DFT results

| Compound | Symmetry | System | Theory | Remark | Result | measured |
|---|---|---|---|---|---|---|
| tetragonal InAg₂BS₄ | I4̄, No. 82 | - | r²SCAN+D4 | - | directionally averaged hole effective mass (harmonic mean) 0.770 m₀ | - |
| cubic MnCdTl₂F₆ | Fm3̄m, No. 225 | - | DFT (r2SCAN) | - | maximum spin magnetic moment on a single atom 4.580 μB | - |
| monoclinic Zn₂Ag₂TeO₆ | C2/m, No. 12 | - | DFT (PBEsol) | - | directionally averaged hole effective mass (harmonic mean) 1.639 m₀; median energy of optical excitations 6.642 eV | - |
| (1 0 0) tetragonal VAg₂KO₄ surface | I4̄2m, No. 121 | d_slab = 8.7 Å | hybrid DFT (HSE06) | - | ionization energy 6.17 eV | - |
| orthorhombic SnAu₂Ca₅ | Fmmm, No. 69 | neutral vacant Sn site (VSn), 32-atom simulation cell | hybrid DFT (HSE06) | - | average DOS within approximately ±0.4 eV of the Fermi level 0.513 states/eV per atom | - |
| La8Zn | I4/mmm | (110) surface, 15.1 Å film | vdW-DF | doubtful: it includes the strain energy of another functional's geometry | surface energy 1.02 J/m² | - |
| tetragonal InNiSc₂ | P4/mmm, No. 123 | neutral Sc self-interstitial (Scᵢ), 32-atom supercell, referenced to the pure elements | SOGGA11 | doubtful: it includes the strain energy of another functional's geometry | formation energy 4.85 eV | - |
| SnSi6C | Cm | (010) surface, 7.3 Å film | PET-OMat-S (machine-learned potential) | - | surface energy 0.98 J/m² | - |
| orthorhombic PdNiY₂As₂ | Pmc2₁, No. 26 | - | DFT (r2SCAN) | - | unit-cell parameter a 4.148 Å; length of lattice vector b 7.234 Å; cell length c 7.649 Å; volumetric mass density 7.131 g/cc; mean nearest-neighbor separation 2.575 Å; average distance between Ni and its 3 nearest neighbours 2.329 Å | - |
| orthorhombic Ga₄PdSr | Cmcm, No. 63 | - | PET-OMat-S (machine-learned potential) | - | enthalpy of formation -0.48 eV/atom | - |
| Mg2PbSnS4 | P2/m | neutral Mg vacancy (site 2 of 2), 32-atom cell, from the pure elements | mBEEF | doubtful: it includes the strain energy of another functional's geometry | formation energy 2.79 eV | - |
| monoclinic Ta₂Te₃ | P2₁/m, No. 11 | - | rVV10 | - | average volume per atom 27.2 Å3/atom | Ta2Te3 (C2/m): volume 25.83 Å³/atom (diffraction) |
| La8AsSe4S3 | R-3m | neutral S vacancy, 32-atom cell | DFT (r2SCAN) | - | mean outward relaxation of the nearest neighbours around the defect 0.064 Å; maximum host-atom displacement Δr_max 0.074 Å | - |
| monoclinic ZnBa₂O₃ | C2/c, No. 15 | Fe substitutional on Zn (FeZn), on 1 of 4 sublattice sites | DFT (PBEsol) | - | substitutional energy 1.19 eV | - |
| Mo3S3I | R-3 | Br substituting for I, 1 in 4 | DFT (LDA) | - | average DOS within approximately ±0.4 eV of the Fermi level 0.577 states/eV per atom | - |
| monoclinic InAu₄Ag | C2, No. 5 | - | DFT (PBEsol) | - | enthalpy of formation -0.11 eV/atom | - |
| 1T-PdSe2 | P-3m1 | (11-20) surface, 9.4 Å film | rMGGAC | - | average DOS within approximately ±0.2 eV of the Fermi level 0.207 states/eV per atom | - |
| (0 1 0) monoclinic Ga₂AgSc₂ surface | C2/m, No. 12 | d_slab = 6.3 Å | DFT (LDA) | - | work function 4.25 eV | - |
| monoclinic Al₅Sb₃Te₃ | Pm, No. 6 | Br substitutional on Te (BrTe) (2-fold site), on 1 of 9 sublattice sites | DFT (r2SCAN) | - | calculated widest gap in the density of states around E_F 1.440 eV; calculated occupied-unoccupied gap 0.000 eV | - |
| BaPbTi2O6 | Amm2 | - | DFT (r2SCAN) | - | calculated widest gap in the density of states around E_F 2.192 eV; calculated occupied-unoccupied gap 2.192 eV | - |
| triclinic Zr₂Hf₂S₃Se₅ | P1, No. 1 | Br substitutional on Se (BrSe) (site 4 of 5), on 1 of 10 sublattice sites | MACE-MPA-0+D3(BJ) (machine-learned potential) | - | substitutional energy -0.65 eV | - |
| Ca2Pt3AlGe4 | P-4m2 | neutral Pt vacancy (5-fold site), 30-atom cell | hybrid DFT (HSE06) | - | average DOS within approximately ±0.4 eV of the Fermi level 0.316 states/eV per atom | - |
| hexagonal GaPd₂Ba | P6₃/mmc, No. 194 | - | hybrid DFT (HSE06) | doubtful: it includes the strain energy of another functional's geometry | enthalpy of formation -0.81 eV/atom | - |
| rhombohedral Al₂Mo₃W₃ | R32, No. 155 | - | DFT (PBEsol) | - | average DOS within approximately ±0.2 eV of the Fermi level 0.442 states/eV per atom; Hill-averaged shear modulus G_H 139.5 GPa; E_VRH 353.7 GPa; elastic stiffness coefficient c11 431.9 GPa; elastic stiffness coefficient c12 155.0 GPa; elastic stiffness coefficient c13 174.8 GPa | - |